cubic K$_{3}$Bi
functional: rev-vdW-DF2
lowest Γ-point phonon frequency excluding acoustic modes (imaginary reported as negative): 57.23 cm^-1

Sc3Al2N5 in C2/m, -1.5% biaxial strain in the (100) plane
functional: DFT (r2SCAN)
hole effective mass (harmonic mean over directions): 0.430 mₑ
ΔE vs. the undeformed cell: 7.764 meV atom⁻¹
mean in-plane stress (negative in compression): -7.945 GPa

Ga$_{2}$AlP$_{2}$Sb in P3m1, No. 156
functional: DFT-PBE
K$_{0}$: 64 GPa

MnTe in R$\bar{3}$m, No. 166
functional: DFT-PBEsol
ρ$_{calc}$: 6.679 g/cm3
mean nearest-neighbour distance: 2.831 Å
a-axis lattice constant: 3.987 Å
c lattice constant: 9.890 Å
average nearest-neighbor distance at the 6-coordinate Te site: 2.831 Å
experiment: MnTe (hexagonal, P63/mmc): density 6 g/cm³ (298 K)

B$_{3}$AlP$_{2}$As$_{2}$ in Cm, No. 8
functional: SCAN
remark: doubtful: the gap is so narrow that the bands may be crossed or inverted
calculated band gap E$_{g}$: 0.1 eV

C in R$\bar{3}$m, No. 166, +1% uniaxial strain along [1-100]
functional: GFN1-xTB (tight binding)
volume per atom: 9 Å³/atom
experiment: unstrained C (Fd-3m): volume 5.67 Å³/atom (293 K, diffraction)

Cu$_{3}$Cl$_{2}$Br in I4/mmm, No. 139
functional: GFN1-xTB (tight binding)
K$_{0}$: 78 GPa

NbW$_{3}$Se$_{8}$ in Imm2, No. 44, at 2 GPa
functional: DFT-PBE
remark: doubtful
average DOS within approximately ±0.4 eV of the Fermi level: 0.264 states/eV per atom